DFT results

formula	symmetry	system	functional	remark	atomic volume [Å^3/atom]	measured
Cd$_3$ZnS$_4$	P-43m, No. 215	under 6 GPa	PBEsol	-	21.6	-
YZr$_4$O$_9$	P1, No. 1	under 10 GPa	r²SCAN+D3(BJ)	-	11.6	-
Al4Sb3As	P21	-	PET-OMAD-S+D3(BJ) (machine-learned potential)	-	24.0	-
BaSrAlTaO$_6$	F-43m, No. 216	-	LDA	-	11.7	-
La$_2$Rh$_6$BC	Fm-3m, No. 225	-	MS1	-	15.2	-
GeS2	Fdd2	-	r2SCAN	-	27.8	volume = 24.82 Å³/atom (diffraction)
YScO$_4$	Cm, No. 8	under 3 GPa	r2SCAN	-	11.5	-
Ru$_3$Pt	Pm-3m, No. 221	-	r²SCAN+rVV10	-	13.8	-
Nb10FeCo	I4/mmm	-	HSEsol	-	16.6	-
SrGeO$_2$	Pmmn, No. 59	-	MACE-MPA-0 (machine-learned potential)	doubtful: it relaxed to a cell whose proportions differ from the given one's by over 8%	21.4	-
hexagonal FeGe	P6/mmm	-	HSE06	-	15.6	FeGe (P213): volume = 12.89 Å³/atom (diffraction)
AgLi$_2$LaP$_2$	P-3m1, No. 164	+1.5% axial strain in the [0001] direction	r2SCAN	-	18.4	-
CrTiAs$_2$	P-3m1, No. 164	-	optPBE-vdW	-	17.2	-
ZrMn2	I4/mmm	-	PBEsol	-	13.9	-
cadmium diarsenide	I4$_1$22, No. 98	under 1.5 GPa	LDA	-	23.0	-
Ta$_2$NbRu$_6$Pt$_3$	C2/m, No. 12	-	r²SCAN+rVV10+SOC	-	14.6	-